First-principles data

Q: What does r2SCAN give for Ba4RbO4 (space group I4/mmm, No. 139)?
A: The average volume per atom is 26.1 A^3/atom.

Q: What does r2SCAN give for Ta2Ru2LaSrBa2O12 (space group P42/nnm, No. 134)?
A: The average volume per atom is 13.1 A^3/atom.

Q: What does r²SCAN+rVV10 give for HfNF (space group P4/mmm, No. 123)?
A: The average volume per atom is 13.1 A^3/atom.

Task: estimate the r²SCAN+U result for Mn7Li4O16 (space group R-3m, No. 166).
Answer: average volume per atom 10.2 A^3/atom

Q: What does r2SCAN give for 312 MAX phase SnTi3C2?
A: The average volume per atom is 13.3 A^3/atom.

Task: estimate the SCAN result for distrontium iridium tetroxide (space group Cmce, No. 64).
Answer: average volume per atom 13.8 A^3/atom
In experiments on Sr2IrO4 (I41/acd), the volume is 13.89 Å³/atom (diffraction).

Task: estimate the r²SCAN+rVV10 result for Ba7Ga6C36 (space group P-62m).
Answer: average volume per atom 15.1 A^3/atom

Task: estimate the r2SCAN result for SbB3O6 (space group Pa-3, No. 205).
Answer: average volume per atom 18.1 A^3/atom

Q: What does r2SCAN give for AuPt7Ni24Ge30SiB (space group P1, No. 1)?
A: The average volume per atom is 14.0 A^3/atom.

Task: estimate the r2SCAN result for Sn2GeO6 (space group Pnnm).
Answer: average volume per atom 11.1 A^3/atom

Q: What does r2SCAN give for ordered Zn7In0.5Ga1.5O10 (space group Cmc21, No. 36)?
A: The average volume per atom is 11.7 A^3/atom.

Task: estimate the r²SCAN+rVV10 result for In4Zn5As4Te5 (space group Cmc21, No. 36).
Answer: average volume per atom 28.1 A^3/atom

Q: What does r2SCAN give for TaLaSrO4F2 (space group P-1, No. 2)?
A: The average volume per atom is 14.6 A^3/atom.

Task: estimate the r2SCAN result for BaSr5Al20Si4 (space group P4/mmm).
Answer: average volume per atom 21.8 A^3/atom

Task: estimate the r²SCAN+rVV10 result for Nb2YKCl12 (space group P4/mcc, No. 124).
Answer: average volume per atom 25.9 A^3/atom

Task: estimate the r2SCAN result for double perovskite strontium yttrium tantalate.
Answer: average volume per atom 14.1 A^3/atom
In experiments on it, the volume is 14.04 Å³/atom (293 K, diffraction).

Q: What does r²SCANh give for OsTi16Zn15O48 (space group R3, No. 146)?
A: The average volume per atom is 10.2 A^3/atom.

Q: What does r²SCAN+D4 give for Mo3TiTe8 (space group P-3m1, No. 164)?
A: The average volume per atom is 26.2 A^3/atom.

Q: What does r2SCAN give for Zr4C3As (space group P63/mmc)?
A: The average volume per atom is 14.7 A^3/atom.

Task: estimate the HSE06 result for Mg2Li10O7 (space group C2/m, No. 12).
Answer: average volume per atom 9.1 A^3/atom

Q: What does PBEsol give for rock-salt hafnium(IV) carbide (space group Fm-3m, No. 225)?
A: The average volume per atom is 12.2 A^3/atom.

Q: What does r2SCAN give for Pt3W (space group C2/m, No. 12)?
A: The average volume per atom is 15.2 A^3/atom.

Q: What does r²SCAN+rVV10 give for Mo3CaS4 (space group P-1, No. 2)?
A: The average volume per atom is 18.9 A^3/atom.

Q: What does r2SCAN give for EuUO4 (space group Cmmm)?
A: The average volume per atom is 15.6 A^3/atom.

Q: What does r²SCAN+rVV10 give for Nb2BiS4 (space group C2, No. 5)?
A: The average volume per atom is 21.7 A^3/atom.

Task: estimate the r²SCAN+D4 result for Ge29Se27 (space group Cm, No. 8).
Answer: average volume per atom 28.1 A^3/atom

Q: What does r2SCAN give for Ni8Sc5B6C7 (space group I4/mmm, No. 139)?
A: The average volume per atom is 10.1 A^3/atom.

Task: estimate the r2SCAN result for ordered In0.75Ga0.25N (space group I-42m, No. 121).
Answer: average volume per atom 14.4 A^3/atom

Q: What does r2SCAN give for PdNb8Si2Sb4 (space group I-42m, No. 121)?
A: The average volume per atom is 18.3 A^3/atom.

Q: What does r²SCAN+rVV10 give for GeSi5 (space group Pbam, No. 55)?
A: The average volume per atom is 20.9 A^3/atom.

Q: What does r²SCAN+D4 give for rhombohedral boron nitride?
A: The average volume per atom is 8.9 A^3/atom.
In experiments on BN (F-43m), the volume is 5.91 Å³/atom (diffraction).

Q: What does r2SCAN give for MoZr6GdO16 (space group C2, No. 5)?
A: The average volume per atom is 11.5 A^3/atom.